In experiments on MnMoO4 (C2/m), the volume is 14.23 Å³/atom (diffraction). r2SCAN+U gives wolframite-type MnMoO4 (P2/c, no. 13) an average volume per atom of 11 Å³ per atom.
DD-r2SCANH with spin-orbit coupling predicts that RaCu2ThSe4 (C2/m, no. 12) has a computed energy band gap of 1.9 eV.
In experiments on B4C (rhombohedral, R-3m), the cohesive energy is 6.36 eV per atom (atomization energy from thermochemical data at 298 K). diffusion Monte Carlo on cohesion (with LDA's fixed nodes) gives B4C (Cm, no. 8) a DMC cohesive energy of 6.48 eV/atom.
hybrid DFT (HSE06) gives GaRuO4 (P21/c, no. 14) a max. atomic moment of 1.53 μ_B, a magnetic polarization J of 0.00 T and an energetic preference for ferromagnetism over the lowest-lying alternative ordering of -114 meV per magnetic atom.
DFT (r2SCAN) predicts that RbCrVF6 (Imma, no. 74) has a net magnetization of 0.7 Bohr magnetons per atom.
AFQMC on cohesion (with the RPA's size correction) gives PbMg(TeO3)2 (R-3) an AFQMC cohesive energy of 3.93 eV/atom and a correlation share of E_coh of 60 %.
DFT (r2SCAN) gives Sr2NiMnO6 (Fm-3m) a crystal density of 5.82 g/cm³, an E_coh of 5.01 eV/atom and a density of states at the Fermi energy of 0.509 per eV per atom.
G₀W₀@r2SCAN gives Cs2SiH2Br4 (I4/mmm, no. 139) (gap: G0W0, wavelength: 589, thickness: 500) a computed G0W0 band gap to which the spectrum is shifted of 6.40 eV.